Calculated properties

[GGA-PBEsol] NaYPd10 [P6/mmm]: unit-cell edge length a = 5.212 Å, cell parameter along the c axis = 8.784 Å
[r2SCAN+rVV10] Y2Sc2InN5 [I4/mmm], (110) slab, film 7.1 angstroms in thickness: ionisation energy = 3.62 eV
[DFT-LDA] Fe [Fm-3m] (remark: doubtful): near-Fermi-level density of states (DOS, window half-width ≈ 0.4 eV) = 1.588 states/eV per atom, modulus of rigidity (Hill average) = 199.7 GPa, aggregate Young's modulus Y (VRH) = 502.0 GPa, stiffness matrix element C11 = 508.3 GPa, stiffness matrix element C12 = 261.8 GPa, stiffness matrix element C44 = 276.0 GPa; vs expt.: Fe (Im-3m): Young's modulus = 211 GPa (electrolytic iron); Fe (α, Im-3m): shear modulus = 82 GPa (293 K)
[WC] Ni2GeO4 [Fd-3m], neutral O vacancy, 28-atom cell (remark: doubtful: the moment doesn't fit the electron count, so bands are partly filled on this k-mesh): total spin magnetic moment of the cell = 15.88 μ_B, largest atomic spin magnetic moment = 1.564 μ_B
[DFT-LDA] CsI3 (cesium triiodide) [Pnma], (010) slab, film 17.0 angstroms in thickness: theoretical energy gap = 1.67 eV; vs expt.: bulk CsI3 (Pnma): band gap = 1.79 eV (single crystal)
[GGA-PBE] SnPb2Mg3Se6 [C2/m], (010) slab, film 6.2 angstroms in thickness: surface energy = 0.52 J/m²
[revPBE] nickeline (NiAs) [P63/mmc], (11-20) surface, 7.3 Å film: near-Fermi-level density of states (DOS, window half-width ≈ 0.4 eV) = 0.634 states/eV per atom
[PBE0] BAlSbAs [P1], neutral As-on-Sb antisite (next to 2 Al and 2 B), 48-atom cell: theoretical maximum gap around the Fermi energy = 1.338 eV, theoretical E_LUMO − E_HOMO = 1.338 eV